Computed values

RuCo6 (space group C2/m) | DFT (r2SCAN) | magnetic moment 1.7 μ_B/atom
TaNb2Si2 (space group P4/mbm) | MACE-MPA-0 (machine-learned potential) | lowest q = 0 optical phonon frequency ν_opt (minus sign if imaginary) 95.30 1/cm
La2Cu2AlInGa4 (space group Pmm2) | MACE-MPA-0 (machine-learned potential) (remark: without LO-TO splitting) | highest-frequency Γ mode without LO–TO splitting 260 1/cm
Ba2PbMnO6 (space group P-3m1), spin-parallel state | hybrid DFT (HSE06) | magnetic moment 0.3 μ_B/atom
V7Co (space group Pm-3) | DFT (r2SCAN) | crystallographic density D_x 6.689 g/cc | mean nearest-neighbour distance 2.389 angstrom | a-axis length 4.690 angstrom | average distance from the V site to its first coordination shell 2.713 angstrom
ordered LaCuZn0.5Cd0.5 (space group P-3m1) | DFT-PBEsol | density of electronic states g(E) within roughly 0.4 eV on either side of the Fermi level 0.748 states/eV per atom
Mn2Fe3Pt2Ni3 (space group P4/mmm) | PBEsol+DMFT (remark: not the ground state) | maximum long-time d-shell magnetic moment in the paramagnetic phase 3.491 Bohr magnetons | max. instantaneous d moment 3.664 Bohr magnetons
AuIn2SnBi (space group P3m1) | DFT (r2SCAN) | reflectance R at λ = 589 nm 79.57 % | optical constant n at 589 nm 1.561 | optical extinction coefficient at a wavelength of 589 nm 4.900 | optical constant n at 193 nm 0.577 | optical extinction coefficient at a wavelength of 193 nm 1.859
Mn2InTaO6 (space group R3) | DFT (LDA) (remark: doubtful: it includes the strain energy of another functional's geometry) | ΔH_f -2.1 eV atom⁻¹
CaC2 (space group P-1), started as P-1 (form 2) | PBEsol+D3 (remark: doubtful: it includes the strain energy of another functional's geometry) | total energy with respect to the I4/mmm structure 3.67 meV atom⁻¹
Sc2InSe (space group R3m) | DFT (r2SCAN) | crystallographic density D_x 5.200 g/cc | mean nearest-neighbour distance 2.776 angstrom | a-axis length 3.652 angstrom | unit-cell edge length c 23.54 angstrom | average nearest-neighbor distance at the 6-coordinate Se site 2.674 angstrom
MgBeMn2Te4 (space group Cm) | PBEsol+DMFT | maximum long-time d-shell magnetic moment in the paramagnetic phase 4.752 Bohr magnetons | max. instantaneous d moment 4.778 Bohr magnetons
davemaoite (CaSiO3) (space group Pm-3m), -4.5% uniaxial strain parallel to [001] | DFT (r2SCAN) | average electron effective mass 0.40 m_e
GeBi2Te4 (space group R-3m), -1.2% uniaxial strain parallel to [11-20] | hybrid DFT (HSE06) | theoretical E_g^dir 1.073 eV; vs experimental value: unstrained GeBi2Te4 (R-3m): band gap = 0.2 eV (0 K)
ordered Ba0.5Sr0.5Co2O4 (space group P-3), +3% uniaxial strain parallel to [0001] | MACE-MPA-0 (machine-learned potential) | E(ε) − E(0) 4.226 meV atom⁻¹ | uniaxial stress (tension positive) 3.067 GPa
Co7Sn (space group Fm-3m), +1.6% uniaxial strain parallel to [110] | DFT-PBEsol | E(ε) − E(0) 1.956 meV atom⁻¹ | uniaxial stress (tension positive) 3.277 GPa
UOsGa5 (space group P4/mmm), biaxially strained by +3% in the (100) plane | hybrid DFT (HSE06) | density of electronic states g(E) within roughly 0.4 eV on either side of the Fermi level 0.306 states/eV per atom | largest local spin magnetic moment μ_spin 2.260 Bohr magnetons
cubic perovskite LaTiO3, under 4 GPa pressure | hybrid DFT (HSE06) | theoretical electronic band gap 0.0 eV; vs experimental value: LaTiO3 (orthorhombic perovskite, Pnma) at ambient pressure: band gap = 0.2 eV (Mott gap)
post-aragonite CaCO3 | DFT (r2SCAN) (remark: doubtful) | average electron effective mass 1.84 m_e
FeCoSi (space group Pnma), biaxially strained by +2.4% in the (010) plane | hybrid DFT (HSE06) | magnetic moment 1.2 μ_B/atom
FePd4Au (space group Pmmm), uudd state | mBEEF | magnetic moment 0.0 μ_B/atom
Cd4OS3 (space group Pmn2_1), +1.5% uniaxial strain parallel to [100] | LC-ωPBE | theoretical E_g^dir 6.745 eV
CTe2 (space group Pbcn), under 0.5 GPa pressure | DSH | theoretical electronic band gap 1.5 eV
Hf5In3 (space group Cmmm) | DFT-PBEsol | Debye temperature Θ_D from the average sound velocity 249.8 K
MgSc2GeN4 (space group I-42m), -1% uniaxial strain along [100] | hybrid DFT (HSE06) | volume per atom 13 Å3/atom
NbCo6Mo (space group P4/mmm) | optB86b-vdW | magnetic moment 0.4 μ_B/atom
PtZrSnSe6 (space group P312) | rev-vdW-DF2 | theoretical electronic band gap 0.4 eV
ordered NaSe0.5S0.5 (space group P6_3mc), biaxially strained by +0.8% in the (10-10) plane | GLLB-SC | average electron effective mass 0.49 m_e
AuZnI3 (space group C2/m) | r2SCAN+rVV10 (remark: doubtful: the cell's symmetry or starting geometry may have kept it from a lower structure) | 50th-percentile optical transition energy 5.295 eV
ilmenite ZnSnO3, [11-20]–[0001] shear strain: +0.75% | hybrid DFT (HSE06) | theoretical E_g^dir 3.366 eV | 50th-percentile optical transition energy 10.54 eV; vs experimental value: unstrained ZnSnO3 (R-3): band gap = 3.7 eV (powder, optical absorption)
RhSeSO8 (space group Cm), at 4 GPa | vdW-DF-C09 | largest local spin magnetic moment μ_spin 0.502 Bohr magnetons
Ti2NbHfSi4 (space group Pmmm) | DFT (r2SCAN) | density of electronic states g(E) within roughly 0.2 eV on either side of the Fermi level 0.522 states/eV per atom